Calculated properties

* MgHgI2 [R-3m], (11-20) face, t_film = 6.1 Å: r²SCAN CBM depth below vacuum 2.65 eV
* Cu2HgSnS4 [I-42m], substitutional Ga impurity at the Sn site, on 1 of 4 sublattice sites: r²SCAN ΔE_sub -0.78 eV
* RbGaPH [P3m1]: PBEsol formation energy from the elements -0.38 eV/atom
* MgV6P4 [P-6m2], C substituting for P (6-fold site), 1 in 12: r2SCAN+SOC density of states within about 0.4 eV of the Fermi energy 0.749 states/eV per atom
* ScIrAl2 [Cmcm], (001) face, t_film = 7.0 Å: SevenNet-0 (machine-learned potential) surface energy γ 1.30 J m⁻²
* Hf3AlC2 MAX phase [P63/mmc], neutral Hf vacancy (6-fold site), 36-atom cell, from the pure elements: r²SCAN defect formation energy 7.68 eV
* simple cubic Po, (311) face, t_film = 6.0 Å: r²SCAN electron work function 4.67 eV
* InClBr2 [C2], neutral antisite Br on the Cl sublattice, 32-atom supercell: RS-DDH calculated largest spacing between adjacent energy levels near the Fermi level 4.790 eV, calculated occupied-unoccupied gap 4.790 eV
* Ba2NiN2 [I4/mmm], (001) surface, 12.6 Å film: PBEsol surface energy γ 0.55 J m⁻²
* CaY3 [P-6m2], (11-20) face, t_film = 5.4 Å: r²SCAN surface energy γ 0.91 J m⁻²
* ScTa4Fe5 [P4/mmm]: WC density of states within about 0.2 eV of the Fermi energy 0.702 states/eV per atom, spin polarization near the Fermi level 67.83 %, maximum spin magnetic moment on a single atom 1.177 Bohr magnetons
* BaMg2Ge2 [I4/mmm]: PET-OMat-S (machine-learned potential) atomic volume 25.2 Å³ per atom [experiment: volume 24.71 Å³/atom (diffraction)]
* Mg2YCu2Ge2 [R-3m], substitutional Sb impurity at the Ge site, on 1 of 8 sublattice sites: LDA density of states within about 0.4 eV of the Fermi energy 0.238 states/eV per atom
* Ti4MoC4N [R-3m]: HSE06 density of states within about 0.4 eV of the Fermi energy 0.259 states/eV per atom
* CsHg2InSe4 [I222]: PBEsol (remark: doubtful) directionally averaged hole effective mass (harmonic mean) 1.184 m₀
* CrPd2O6 [C2/m]: rVV10 formation energy from the elements -0.93 eV/atom